Simulation summary

Compound  Space group  Case  experimental value  Theory  Remark  Result
NbNi₆Si  P-6m2  constrained to the NbNi₆Ga lattice  -  r2SCAN  -  average nearest-neighbor distance ⟨d_NN⟩ 2.498 Å; mean bond length between the Si site and its 12 nearest neighbours 2.534 Å
PbHgSe₂  R3m  -  -  r2SCAN+rVV10  -  heat of formation -0.24 eV atom⁻¹
W2SiP  P4mm  -  -  RPA@r2SCAN  -  heat of formation -0.24 eV atom⁻¹
Ta3Nb2Zn  P4/mmm  -  -  PBEsol  -  ρ_0λ within the basal plane 6.329 10⁻¹⁶ Ω m²; ρ × λ parallel to the c axis 15.55 10⁻¹⁶ Ω m²; Hill-averaged Poisson ratio 0.358; longitudinal wave speed c_L in a polycrystal 4.513 km s⁻¹; S-wave velocity of the polycrystalline material 2.124 km s⁻¹; θ_D from elastic constants 277.2 K
cubic BAs  -  uniaxial strain ∥ [001]: -1.5%  -  PBEsol+D3  -  energy difference ΔE with respect to the unstrained lattice 2.326 meV atom⁻¹; uniaxial stress σ (positive in tension) -3.618 GPa
Na3TaS4  P-43m  -  -  PBEsol  -  cell volume per atom 40.6 Å^3/atom
CoCu₂  C2/m  constrained to the IrCu₂ lattice  -  PBEsol  -  electronic DOS in a window of about ±0.2 eV centered on the Fermi energy 1.011 states/eV per atom; near-E_F spin polarization -68.30 %; largest atomic spin magnetic moment 1.717 μ_B
BiInO₃  Pna2₁  -  a = 5.955, b = 5.602, c = 8.386 Å (diffraction, on the paper's own axes)  HSE06  -  lattice parameter a 5.939 Å; lattice constant b 5.609 Å; c-axis lattice parameter 8.510 Å; crystallographic density D_x 8.711 g/cm³; average nearest-neighbor distance ⟨d_NN⟩ 2.143 Å; minimum first-shell distance around Bi 2.152 Å
Ba₃In₂O₆  I4/mmm  biaxial ε_∥ = -2%, (110) plane  unstrained Ba3In2O6 (tetragonal, I4/mmm): band gap = 2.8 eV (powder)  vdW-DF-C09  -  calculated bandgap energy 0.88 eV
HfZrSnTe₆  P3m1  -  -  optPBE-vdW  -  heat of formation -0.60 eV atom⁻¹
stannite-type CuMn₂InSe₄  -  biaxial ε_∥ = -2.25%, (001) plane  -  SevenNet-0 (machine-learned potential)  -  cell volume per atom 25.3 Å^3/atom
ordered GaAs₀.₈Sb₀.₂  Imm2  constrained to the Al₅As₄Sb lattice  -  HISS  -  calculated E_g^dir 1.266 eV
NbIrGa  P-62m  -  -  MS2  -  electronic DOS in a window of about ±0.2 eV centered on the Fermi energy 0.365 states/eV per atom
Hf₄PdPt₃Ge₄  P-43m  -  -  HSE06  -  calculated bandgap energy 1.19 eV
MgBi₄O₈  P-1  -  -  GW (G0W0@HSE06)  -  calculated E_g^dir 2.593 eV
LaScV2O8  I-4m2  -  -  PET-MAD-S 1.6 (machine-learned potential)  -  bulk elastic modulus 119 GPa
Ag₂Zn₂In₂Se₃S₃  P1  -  -  LDA  doubtful: it includes the strain energy of another functional's geometry  heat of formation -0.50 eV atom⁻¹
SrRhAl₆  P4/mmm  -  -  r2SCAN  -  phonon-limited basal-plane resistivity at 300 K 11.65 μΩ cm; phonon-limited resistivity along the c axis at 300 K 24.59 μΩ cm; EPC constant λ 0.335; 300 K electron mean free path 11.19 nm
Nb3Mo5  P-4m2  -  -  PBEsol  without LO-TO splitting  ω_max(Γ) 264 1/cm
ScNbIn  I4mm  -  -  r2SCAN  -  calculated bandgap energy 0.00 eV
Ir2Ni  P-3m1  +2% uniaxial strain along [11-20]  -  HSE06  without LO-TO splitting  ω_max(Γ) 262 1/cm
HgTl₂PbBr₄  C2/m  -  -  r2SCAN  -  minimum first-shell distance around Tl 3.199 Å; distance from Tl to its farthest first-shell neighbor 3.523 Å
InGaAl3P5  Imm2  -1% biaxial strain in the (001) plane  -  r2SCAN  -  lattice parameter a 3.888 Å; lattice constant b 3.888 Å; c-axis lattice parameter 28.08 Å; crystallographic density D_x 3.289 g/cm³; average nearest-neighbor distance ⟨d_NN⟩ 2.382 Å; minimum first-shell distance around P 2.361 Å
Ni₂In  Fd-3m  constrained to the Cu₂In lattice  -  HSE06  -  electronic DOS in a window of about ±0.2 eV centered on the Fermi energy 0.713 states/eV per atom; near-E_F spin polarization -41.43 %; largest atomic spin magnetic moment 0.717 μ_B
Al₄NP₂As  Cm  -  -  GFN1-xTB (tight binding)  -  θ_D from elastic constants 440.5 K
MnPt₂Ga  Fm-3m  -  -  r2SCAN  -  net magnetization 1.11 μB per atom
CuAu₃In₈  Pm-3m  -  -  rMS-RPBEl  -  electronic DOS in a window of about ±0.4 eV centered on the Fermi energy 0.313 states/eV per atom
RbSrMg₄  F-43m  -  -  SCAN  doubtful  electronic DOS in a window of about ±0.2 eV centered on the Fermi energy 0.786 states/eV per atom
In7P4Sb3  R3m  -  -  PET-OMAD-S (machine-learned potential)  -  frequency of the lowest Γ-point optical mode (negative values denote imaginary frequencies) 22.78 1/cm
Cd₂HgSSe₂  Cmc2₁  -  -  r2SCAN  -  heat of formation -0.59 eV atom⁻¹
Sc₄As₃S  Cmmm  biaxial ε_∥ = +2%, (001) plane  -  HSE06  -  calculated bandgap energy 0.00 eV
HgAlTeBr  P3m1  -  -  mTASK  doubtful  reciprocal of the direction-averaged inverse hole effective mass 1.389 m_0